DFT results

PBEsol predicts that hafnon (hafnium orthosilicate) has an E_form of -3.32 eV/atom. Measurements on it find a formation enthalpy of -2050 kJ/mol (powder, 298 K, drop solution calorimetry).
r²SCAN gives ZnMoN2 in P63/mmc an E_form of -0.42 eV/atom.
PBEsol gives cubic RuNi3Si8 in Pm-3m an E_form of -0.47 eV/atom.
PBEsol gives TaMoCN in R3m an E_form of -0.55 eV/atom.
HSE06 predicts that trigonal Nb2W2VC5 in P3m1 (remark: doubtful: it includes the strain energy of another functional's geometry) has an E_form of -0.17 eV/atom.
PBEsol gives trigonal BaGaPO in P3m1 an E_form of -1.58 eV/atom.
BLYP predicts that tetragonal SbAlO2S in P4mm has an E_form of -1.69 eV/atom.
HSE06 predicts that tetragonal BaCd2AuZn in I4mm (remark: doubtful: it includes the strain energy of another functional's geometry) has an E_form of -0.38 eV/atom.
r²SCAN gives orthorhombic TiRu5 in Cmmm an E_form of -0.12 eV/atom.
PET-MAD-S 1.6+D3(BJ) (machine-learned potential) predicts that rhombohedral ordered InTe0.25Se0.25S0.5 in R3m has an E_form of -0.63 eV/atom.
LDA predicts that rhombohedral Ag2Li2SrP2 in R-3m has an E_form of -0.61 eV/atom.
PBEsol gives monoclinic AlGa2P2Sb in Cm an E_form of -0.32 eV/atom.